Q: What does DFT-PBEsol give for bcc Fe?
A: The average phonon-limited current spin polarization is 21 %, the phonon-limited current spin polarization P, maximized over direction is 21 %, the magnitude of the mean phonon-limited current spin polarization is 21 % and the smallest principal value of the phonon-limited resistivity tensor at 300 K is 5.92 μΩ cm.

Task: estimate the DFT-r2SCAN result for the YPd₃S₄ (2 1 1) surface (Pm-3n).
Answer: specific surface energy 0.81 J m⁻²

Q: What does DFT-r2SCAN give for BaTm₂NiO₅ (Pnma)?
A: The volume per atom is 13.1 Å3/atom.
In experiments on BaTm2NiO5 (Pnma), the volume is 13.37 Å³/atom (diffraction).

Q: What does r2SCAN+rVV10 give for Ta2Se (P4/nmm)?
A: The magnetization M is 0.00 μ_B/atom.

Task: estimate the DFT-HSE06 result for Zn₃Al₂Te₆ (C2).
Answer: computed direct band gap 2.47 eV

Task: estimate the DFT-HSE06 result for wolframite-type GaTaO4 (P2/c) (temperature: 300).
Answer: HSE06 BTE lattice thermal conductivity κ_L in the best-conducting direction at 300 K 11.15 W/m·K, Tr(κ_L)/3 of the isotope-pure crystal at 300 K from the phonon Boltzmann equation with HSE06 9.09 W/m·K, HSE06-BTE ratio of four-phonon to total scattering for heat-conducting modes at T = 300 K 3.5 %, thermal-conductivity-weighted median phonon mean free path at 300 K from HSE06 BTE calculations 37.2 nm, aa component of the lattice thermal conductivity tensor at 300 K (phonon Boltzmann equation, DFT-HSE06) 9.63 W/m·K and BTE-calculated LTC along the b axis at 300 K using HSE06 6.45 W/m·K

Task: estimate the r2SCAN+rVV10 result for Na₂HgS₂ (P2₁/c).
Answer: K_0 30 GPa

Q: What does r2SCAN+rVV10 give for the La₄BiTe₇ (1 0 1) surface (P-42m)?
A: The specific surface energy is 0.69 J m⁻².